{"compound": "neptunium silicide (NpSi)", "space_group": "P21/m", "system": "+1.5% biaxial strain in the (100) plane", "method": "PBEsol", "remark": "doubtful: this method may have relaxed the cell to another structure than the given one", "lattice constant a [Å]": 4.775, "lattice constant b [Å]": 3.634, "lattice constant c [Å]": 8.728, "density [g/cm³]": 11.63, "mean distance to the nearest neighbour [Å]": 2.647, "shortest distance from Np to its first shell of neighbours [Å]": 2.856}
{"compound": "tantalum tin arsenide (Ta6Sn2As)", "space_group": "P-62m", "method": "PET-MAD-S 1.6 (machine-learned potential)", "lowest optical phonon at the zone centre (negative if imaginary) [cm⁻¹]": 73.26}
{"compound": "intermetallic MoAl5", "space_group": "P6322", "method": "HSE12s", "volume [Å³/atom]": 15.1, "expt.": "volume 15.43 Å³/atom (diffraction)"}
{"compound": "InCl3 (indium trichloride)", "system": "nanosheet", "method": "LDA", "mean electron effective mass [m_e]": 0.68}
{"compound": "Zn2HgSeTe2", "space_group": "C222", "method": "MACE-MPA-0 (machine-learned potential)", "volume [Å³/atom]": 26.6}
{"compound": "intermetallic MgTiAg4", "space_group": "Cmmm", "system": "+0.75% uniaxial strain along [100]", "method": "HSE06", "calculated band gap [eV]": 0.00}
{"compound": "C8O4Se2", "space_group": "Pnnm", "method": "HSE06+D3", "remark": "doubtful: it relaxed to a cell whose proportions differ from the given one's by over 8%", "calculated smallest direct gap [eV]": 2.219}
{"compound": "barium bismuth nitride (Ba6Bi3N2)", "space_group": "I4/mmm", "method": "PBEsol", "volume [Å³/atom]": 35.9}
{"compound": "Mo2N (dimolybdenum nitride)", "space_group": "P42/mnm", "system": "on the lattice of V2N", "method": "WC", "density of states within about 0.2 eV of the Fermi level [states/eV per atom]": 0.591}
{"compound": "P2OS2", "space_group": "C2/m", "method": "HSE06+D3", "volume [Å³/atom]": 17.3}
{"compound": "Ti4C3O", "space_group": "Cmmm", "method": "BLYP", "density of states within about 0.2 eV of the Fermi level [states/eV per atom]": 0.336}
{"compound": "iron cobalt silicide (Fe3CoSi4)", "space_group": "R3", "system": "+2.4% biaxial strain in the (0001) plane", "method": "PBEsol", "calculated band gap [eV]": 0.00}